First-principles data

| Formula | Space group | Theory | Remark | ΔE_f [eV/atom] | lab value |
|---|---|---|---|---|---|
| RbZnGaBr6 | P312, no. 149 | r2SCAN+D3(BJ)+SOC | - | -1.33 | - |
| TaW3CN3 | P3m1, no. 156 | DFT (PBEsol) | - | -0.17 | - |
| Zr2WNi | P4/mmm, no. 123 | LAK | doubtful: it includes the strain energy of another functional's geometry | 0.00 | - |
| CuZnGa | P-62m, no. 189 | LAK | doubtful: it includes the strain energy of another functional's geometry | 0.02 | - |
| SiC2P4 | Pn-3m, no. 224 | DFT-LDA | - | 1.68 | - |
| ordered Al2STe1.5Se0.5 | P1, no. 1 | SCAN+rVV10 | - | -0.80 | - |
| SnPbGe2 | Pmc2_1, no. 26 | DFT (PBEsol) | - | 0.18 | - |
| indium(III) bromide (InBr3) | C2/m, no. 12 | r2SCAN+D4 | - | -1.22 | formation enthalpy = -428.8 kJ/mol, or -1.111 eV per atom (at 298 K) |
| CuSnBi | F-43m, no. 216 | PET-OMAD-S (machine-learned potential) | - | 0.07 | - |
| Ac4N2TeSeI2 | Cm, no. 8 | r2SCAN+D3(BJ) | - | -1.93 | - |
| Ti4AlO2S | P-6m2 | DFT (PBEsol) | - | -1.74 | - |
| NaLiSe | P4/nmm | DFT (r2SCAN) | - | -1.38 | - |
| TiMo2Al2 | P4/mbm, no. 127 | MACE-MPA-0 (machine-learned potential) | - | -0.16 | - |
| TiNbZn6 | P4/mmm | optB86b-vdW | - | -0.19 | - |
| ZrHfZn | I4mm, no. 107 | PET-MAD-S 1.6 (machine-learned potential) | - | -0.21 | - |
| MgSc2Ag | Fm-3m, no. 225 | OFR2 | - | -0.12 | - |
| L10 TaIr | - | DFT (r2SCAN) | - | -0.64 | - |
| fluorite-type LuH2 | Fm-3m | hybrid DFT (HSE06) | - | -0.74 | formation enthalpy = -208 kJ/mol |
| Zr2VN | Immm, no. 71 | mBEEF | - | -0.85 | - |
| Ti2NbSi2 | P4/mbm, no. 127 | hybrid DFT (HSE06) | - | -0.85 | - |
| HfZrSiP | R3m, no. 160 | RPA@r2SCAN | - | -0.89 | - |
| LuAgS2 | C2, no. 5 | PET-OMat-S+D3(BJ) (machine-learned potential) | - | -1.43 | - |
| MgZr2C | R3m | hybrid DFT (HSE06) | doubtful: it includes the strain energy of another functional's geometry | -0.56 | - |
| YIn2Al | P4/mmm, no. 123 | DFT (r2SCAN) | - | -0.46 | - |